BaO6PaU (P4/nmm, tetragonal) by r2SCAN+U => mean atomic volume 17.9 Å3/atom
Ag2CoCrO4 (P-3m1, trigonal) by DFT-r2SCAN => mean atomic volume 11.3 Å3/atom
CaFeVO5 (P-1) by DFT-r2SCAN => mean atomic volume 12.2 Å3/atom
FeRu4Si3 (Im-3m) by r2SCAN+rVV10 => mean atomic volume 12.4 Å3/atom
I2SeSr2 (P-3m1, trigonal) by r2SCAN+rVV10 => mean atomic volume 38.6 Å3/atom
Cr2O4(OH)·H2O (P1, triclinic) by DFT-r2SCAN => mean atomic volume 10.6 Å3/atom
Rh2Pd (P-3m1) by DFT-PBEsol => mean atomic volume 13.8 Å3/atom
I10Nb9O18 (C2/m, monoclinic) by r2SCAN+rVV10 => mean atomic volume 22.5 Å3/atom
Na3O6Sr2Ta (C2/m, monoclinic) by DFT-HSE06 => mean atomic volume 14.3 Å3/atom
BaCs2O7Ta2 (I4/mmm, tetragonal) by DFT-r2SCAN => mean atomic volume 16.6 Å3/atom
CdSi2S5 (C2) by HSEsol => mean atomic volume 21.8 Å3/atom
(SBr3)(SO3Cl) (P3) by r2SCAN+D4 => mean atomic volume 28.4 Å3/atom
Mo2CH (P-3m1, trigonal) by DFT-r2SCAN => mean atomic volume 9.7 Å3/atom
beta-AlCaF6Na by PBE0 => mean atomic volume 13.1 Å3/atom; vs expt.: volume 12.95 Å³/atom (diffraction)
BeNiO6Y2 (Fm-3m, cubic) by r2SCAN+U => mean atomic volume 9.4 Å3/atom
Au3K2 (P3121, trigonal) by DFT-r2SCAN => mean atomic volume 26.9 Å3/atom; vs expt.: Au3K2 (Immm): volume 27.04 Å³/atom (diffraction)